- PbSrHfZrO6 (F-43m), on the lattice of BaSrHfZrO6: HSE06@PBE calculated band gap 4.53 eV
- NiAgIn3 (P3m1), +0.5% biaxial strain in the (10-10) plane: PBE calculated band gap 0.00 eV
- CdZnGe2O6 (R3): GW (G0W0 from PBE) calculated band gap 3.56 eV
- Sr<sub>2</sub>NbWO<sub>6</sub> (P4/m), at 8 GPa: LDA calculated band gap 0.00 eV
- CuAu-ordered Ga<sub>0.5</sub>Al<sub>0.5</sub>N (P-4m2), +3% shear strain between [110] and [001]: r2SCAN+D3(BJ) calculated band gap 3.42 eV
- ordered W<sub>0.5</sub>Mo<sub>0.5</sub>S<sub>2</sub> (P-6m2), +2% uniaxial strain along [1-100]: GW (G0W0 from PBE) calculated band gap 1.27 eV; vs experiment: unstrained W0.5Mo0.5S2 (alloy, P63/mmc): band gap = 1.4 eV (photoluminescence at ambient conditions)
- CoAuGeSi (Pmn2<sub>1</sub>), -1.2% biaxial strain in the (010) plane: PBEsol calculated band gap 0.00 eV
- KLaHf<sub>2</sub>O<sub>6</sub> (P4/mmm): AM05 calculated band gap 3.41 eV
- GeSbCl (P3m1), on the lattice of SnSbCl: PBE calculated band gap 0.00 eV
- C (Fd-3m), +1.5% uniaxial strain along [001]: GW (G0W0 from PBE) calculated band gap 5.29 eV; vs experiment: unstrained C (diamond, Fd-3m): band gap = 5.4 eV (0 K)
- columbite-type MgNb<sub>2</sub>O<sub>6</sub>: r2SCAN calculated band gap 4.05 eV; vs experiment: optical gap = 4.2 eV (single crystal, 15 K, optical absorption edge)
- MnZnAsF (P3m1), at 6 GPa: HSEsol calculated band gap 0.00 eV